Sc2ZrAg3 in P4/mmm, no. 123 / HSE06 (remark: doubtful: it includes the strain energy of another functional's geometry) / energy of formation: -0.2 eV per atom
wurtzite MgSe in P63mc, -2.4% biaxial strain in the (10-10) plane / PET-MAD-S 1.6 (machine-learned potential) / energy relative to the unstrained cell: 6.505 meV/atom / mean in-plane stress, positive in tension: -1.629 GPa
Al4Te4BrClI2 in P1, no. 1 / MACE-MPA-0+D3(BJ) (machine-learned potential) / energy of formation: -0.8 eV per atom
Cs2CaS2 in Ibam / PET-OMAD-S (machine-learned potential) (remark: without LO-TO splitting) / top optical phonon: 306 cm⁻¹
Mo2Cu in I4/mmm, no. 139 / WC / theoretical band gap: 0.0 eV
Al2Si2O7 in C2/m / HSE06 / density: 3.448 g/cm³ / mean distance to the nearest neighbour: 1.665 Å / lattice constant a: 5.940 Å / lattice constant b: 7.999 Å / lattice constant c: 4.627 Å / β of the conventional cell: 103.3 ° [lab value: Al2Si2O7 (metakaolinite): density = 2.6 g/cm³ (298 K)]
Ca2ZnAsSb in Cmc21, no. 36 / r2SCAN / hole mass (harmonic mean over directions): 0.394 m_e
Zn3CdS4 in P-43m / PBEsol / mean lattice thermal conductivity at 300 K: 16.31 W/(m K) / mean lattice thermal conductivity at 300 K with a single isotope of each element: 17.39 W/(m K)
Sr2Nb2Se7 in Cmc21 / r2SCAN / energy of formation: -1.3 eV per atom
K3H2F in Immm, no. 71, at 1.5 GPa / HSEsol+SOC / volume: 19 Å³ per atom
KRb2F3 in I4/mmm / MS1 / volume: 30 Å³ per atom
Ti2MoAl in P42/mmc, no. 131 / SCAN+rVV10 / density of states within about 0.2 eV of the Fermi level: 1.300 states/eV per atom
GaAl3N4 in P-43m, no. 215, +1.5% biaxial strain in the (111) plane / LDA / theoretical smallest direct gap: 3.236 eV [lab value: GaAl3N4 (alloy, P63mc): band gap = 5.2 eV (film, doped, 295 K, photoluminescence)]
AgCuBi2S2Te2 in C2, no. 5 / HSE06 / energy of formation: -0.2 eV per atom
Mo4N3 in I4/mmm, no. 139, on the lattice of Nb4N3 / PET-OMat-S (machine-learned potential) / lowest optical phonon at the zone centre (negative if imaginary): -192.0 cm⁻¹
RhIn2 in Fm-3m, no. 225 / HSE06 (remark: doubtful: it includes the strain energy of another functional's geometry) / energy of formation: -0.4 eV per atom
KBeSb in P-6m2, no. 187 / r2SCAN / mean electron mass: 0.45 electron masses
Y2ScNa3O6 in C2/m / r2SCAN / volume: 13 Å³ per atom
MgZn3S4 in Amm2, no. 38 / PBEsol / theoretical smallest direct gap: 2.336 eV [lab value: Zn0.75Mg0.25S (alloy, P63mc): band gap = 3.95 eV (film, 300 K, optical transmission)]
Ba6NaCd2In3 in Immm, no. 71, -1% biaxial strain in the (010) plane / HSE06 / volume: 40 Å³ per atom
Mg4Pd6SbAs in C2/m, no. 12 / optB88-vdW (remark: doubtful: it includes the strain energy of another functional's geometry) / energy of formation: -0.6 eV per atom
LaScO3 in P-6m2, no. 187 / PBEsol / lowest optical phonon at the zone centre (negative if imaginary): 110.1 cm⁻¹ / mean electronic relative permittivity: 4.006 / mean lattice thermal conductivity at 300 K: 10.09 W/(m K) / lattice thermal conductivity across the c axis at 300 K: 9.002 W/(m K) / lattice thermal conductivity along the c axis at 300 K: 12.27 W/(m K) / mean lattice thermal conductivity at 300 K with a single isotope of each element: 10.10 W/(m K)
weberite-type La3TaO7 in Cmcm, no. 63, -3% uniaxial strain along [010] / r2SCAN+SOC / energy relative to the unstrained cell: 6.313 meV/atom / uniaxial stress, positive in tension: -4.579 GPa
HfTiRuPtSb2 in Cc, +2.4% uniaxial strain along [010], other dimensions held / HSE06 / theoretical smallest direct gap: 1.583 eV